DFT results

formula; space group; functional; shear modulus of elasticity [GPa]; Young's modulus [GPa]; lab value
lithium tin arsenide LiSnAs; #166; r²SCAN+rVV10; 32; 77; -
CaSiO3; #148; r2SCAN; 37; 94; -
titanium iron germanide TiFeGe; #62; r2SCAN; 79; 199; -
ZrTiFe4; F-43m; r2SCAN; 86; 214; -
Mn4SiO10; #136; r²SCAN+U; 141; 358; -
molybdenum fluoride MoF4; #176; r²SCAN+U+rVV10; 18; 44; -
BeB2O4; #11; r2SCAN; 162; 400; -
Fe2SiO4; #122; r²SCAN+U; 25; 69; "Fe2SiO4 (Pnma): Young's modulus = 141 GPa (296 K, from the bulk modulus and Poisson's ratio measured by Chung); Fe2SiO4 (fayalite, Pnma): shear modulus = 50 GPa"
AuGeP; #160; r²SCAN+rVV10; 37; 97; -
niobium chromium germanide NbCrGe; #129; r2SCAN; 74; 192; -
Sn5Pd4Fe2Ti2Zr3; #137; r2SCAN; 60; 156; -
titanium iron cobalt silicide TiFeCoSi; #216; r2SCAN; 128; 319; -
La2Mn3Ni4Ga3 intermetallic; #191; r2SCAN; 50; 128; -
Cr4CoAl3; P4/mmm; r2SCAN; 113; 258; -
Sc16IrGa6Al9 intermetallic; #225; r2SCAN; 39.9; 103; -
Mn4BaAs2Te2; #139; r²SCAN+rVV10; 21; 51; -
InSbTe; R-3m; r²SCAN+rVV10; 14; 34; -
nickel boride Ni2B; #140; r2SCAN; 114; 300; -
magnesium molybdenum nitride Mg3MoN4; #2; r2SCAN; 114; 272; -
Pr2B4O8ICl; #1; r²SCAN+rVV10; 29; 71; -
gallium tin antimonide GaSn4Sb; #186; r²SCAN+rVV10; 27; 68; -
strontium niobium oxide Sr7Nb5O18; #14; PBEsol; 71; 183; -
SrNi2P2O8; #148; r²SCAN+U; 55; 134; -
cesium cadmium selenide Cs2CdSe3; #9; r²SCAN+rVV10; 4; 12; -